Calculated properties

When ReMnB (Pnma, #62) is calculated with r2SCAN, the average volume per atom is 10.4 Å³/atom.
When CuAs2Cl (P21/m, #11) is calculated with r2SCAN, the average volume per atom is 22.6 Å³/atom.
When TaW3B4 (Pm, #6) is calculated with r2SCAN, the average volume per atom is 10.5 Å³/atom.
We ran r2SCAN+U on CuMn12Cl26 (P-1) and found that its average volume per atom is 23.1 Å³/atom.
In the lab, AlPO4 (P3221) shows a volume of 12.88 Å³/atom (298 K, diffraction). When aluminium orthophosphate (Fddd, #70) is calculated with r2SCAN, the average volume per atom is 20.8 Å³/atom.
When Cs3GeF5 (Pm, #6) is calculated with r2SCAN, the average volume per atom is 24.4 Å³/atom.
When Ca4Be5B2N8 (P1, #1) (no spin) is calculated with PBE, the average volume per atom is 10.8 Å³/atom.
We ran PBE on KLiBe2Cl6 (C2/c) (no spin) and found that its average volume per atom is 22.8 Å³/atom.
When CuZn2GaSe4 (I-4, #82) is calculated with r2SCAN+rVV10, the average volume per atom is 22.0 Å³/atom.
We ran r2SCAN+D4 on Ga2SiBr6 (P-1) and found that its average volume per atom is 34.3 Å³/atom.
We ran r2SCAN+rVV10 on MgPO3F (R-3) and found that its average volume per atom is 11.8 Å³/atom.
When CuMnF4 (Pc, #7) is calculated with r2SCAN+U, the average volume per atom is 11.6 Å³/atom.